1. rock-salt calcium selenide [Fm-3m, cubic]: PBEsol calculated band gap 1.88 eV; vs measured: band gap 3.85 eV (NaCl type, single crystal, 2 K, indirect, X conduction band to Gamma valence band)
2. Ag5BiS4Cl2 [Amm2, orthorhombic]: PBEsol (remark: doubtful: the gap is so narrow that the bands may be crossed or inverted) calculated smallest direct gap 0.108 eV
3. Ga4Te2SeS [P3m1, trigonal], uniaxial strain ∥ [11-20]: -2.4%: MACE-MPA-0+D3(BJ) (machine-learned potential) energy relative to the unstrained cell 2.915 meV/atom, uniaxial stress, positive in tension -1.457 GPa
4. Fe2CoNiB4 [Pm]: LDA volume 7.5 Å³ per atom
5. Al2PAs [R3m, rhombohedral], biaxial ε∥ = +1.2%, (0001) plane: GFN1-xTB (tight binding) volume 21.8 Å³ per atom
6. HfZr3Si8 [Amm2, orthorhombic]: r2SCAN volume 16.6 Å³ per atom
7. Ba2ScTaO6 [Pmm2, orthorhombic], -3% (010) biaxial strain, out-of-plane dimension fixed: B3LYP calculated band gap 2.68 eV; vs measured: unstrained Ba2ScTaO6 (Fm-3m): band gap 4.66 eV (powder, diffuse reflectance)
8. Hf2ZrS6, two-dimensional structure, in-plane strain: -2%, biaxial: PBEsol (remark: doubtful) electron effective mass 0.37 electron masses
9. Cr2OTeBr2 [Pmm2, orthorhombic]: PBEsol density of states within about 0.2 eV of the Fermi level 0.545 states/eV per atom, spin polarisation near the Fermi level 90.27 %, largest spin moment on one atom 4.105 μB
10. AlInO3 [R3c, rhombohedral]: SevenNet-l3i5 (machine-learned potential) elastic constant C44 83.13 GPa
11. CdMgSSe [R3m]: PET-OMat-S+D3(BJ) (machine-learned potential) formation energy -0.97 eV per atom
12. TiV4Si3 [I4/mcm, tetragonal]: PBEsol formation energy -0.61 eV per atom
13. Ge3Si3N8 [R3, rhombohedral]: HSE06@PBE calculated band gap 4.33 eV
14. W2MoSi6 [C222, orthorhombic], biaxial ε∥ = +2.4%, (100) plane: r2SCAN volume 13.8 Å³ per atom
15. PdTe2 [P-3m1], -2% biaxial strain in the (0001) plane: PET-OMAD-S (machine-learned potential) energy relative to the unstrained cell 6.830 meV/atom, mean in-plane stress, positive in tension -2.176 GPa
16. HgAl2Te4 [I-4]: HSE06 calculated smallest direct gap 2.093 eV